Computed values

LDA predicts that a neutral silver monovacancy (6-fold site) in Ag5 O6 Pb2 in P-31m (26-atom supercell, elemental reference states) (remark: doubtful: it includes the strain energy of another functional's geometry) has an E_f of 0.85 eV. r²SCAN predicts that the (11-20) surface plane of Ag2 Au1 Sr1 in R3m (4.7 Å thick) has an electronic DOS in a window of about ±0.2 eV centered on the Fermi energy of 0.339 states/eV per atom. LDA gives the (010) surface plane of Ni1 Se1 Si1 in Pca21 (11.4 Å thick) an E_vac − E_CBM of 5.27 eV. GGA-PBEsol predicts that Ga substituting for Pt (next to 6 Co, 4 Pd and 2 Pt) in Co5Pt2Pd in Pmm2 (1 in 8) has an electronic DOS in a window of about ±0.4 eV centered on the Fermi energy of 1.101 states/eV per atom, a spin polarization near the Fermi level of -55.79 %, a net spin magnetization integrated over the cell of 37.67 Bohr magnetons and a largest atomic spin magnetic moment of 1.791 Bohr magnetons. GGA-PBEsol predicts that ordered Cd0.5Zn0.25Hg0.25Se0.5Te0.5 in Cm has an average volume per atom of 29.7 Å3/atom. r²SCAN+D3(BJ)-ATM gives a tin substitutional on gold in purple plague (AuAl2) (7.69% Sn-doped) an electronic DOS in a window of about ±0.4 eV centered on the Fermi energy of 0.246 states/eV per atom. GGA-PBEsol predicts that a (11-20)-oriented film of Cu1 Ga1 Mn1 (thickness: approx. 8 Å) has an electronic DOS in a window of about ±0.2 eV centered on the Fermi energy of 0.709 states/eV per atom, a spin polarization near the Fermi level of -45.77 % and a largest atomic spin magnetic moment of 3.350 Bohr magnetons. GGA-PBEsol gives K7LiO4 in P-43m a direction-averaged hole mass mh (harmonic mean) of 3.865 m₀ and a highest Γ-point phonon frequency of the simulation cell of 333.8 cm-1. PET-OMat-S+D3(BJ) (machine-learned potential) predicts that a neutral tellurium monovacancy (next to 3 Cd and 1 Mg) in ordered Mg0.2Cd0.6Zn0.2Te in Cm (30-atom supercell, elemental reference states) has an E_f of 2.56 eV. GGA-PBEsol predicts that the (010) surface plane of Ru1 Ti2 in Cmcm (13.2 Å thick) has an electronic DOS in a window of about ±0.2 eV centered on the Fermi energy of 1.113 states/eV per atom. r²SCAN predicts that Mg2 Rh1 Sr1 in Cmcm has a formation energy of -0.33 eV/atom. HSE06 gives tetragonal potassium azide in I4/mcm an average volume per atom of 17.0 Å3/atom. In the lab, it shows a volume of 16.62 Å³/atom (diffraction). PET-MAD-S 1.6 (machine-learned potential) predicts that a neutral cadmium monovacancy (site 7 of 7) in Cd7 Se5 Te2 in R3m (42-atom supercell, elemental reference states) has an E_f of 3.04 eV. r²SCAN predicts that Ti3Ru2Sn3 in P-62m has an electronic DOS in a window of about ±0.2 eV centered on the Fermi energy of 0.417 states/eV per atom. LDA gives neutral antisite iridium on the rhodium sublattice in B4 Ir3 Pu2 Rh3 in P6/mmm (24-site supercell) an electronic DOS in a window of about ±0.4 eV centered on the Fermi energy of 1.127 states/eV per atom, a spin polarization near the Fermi level of 75.10 %, a net spin magnetization integrated over the cell of 20.76 Bohr magnetons and a largest atomic spin magnetic moment of 4.784 Bohr magnetons. r²SCAN predicts that the (11-20) surface plane of Ag1 In1 Se1 Te1 in R3m (8.9 Å thick) has an E_vac − E_CBM of 4.70 eV.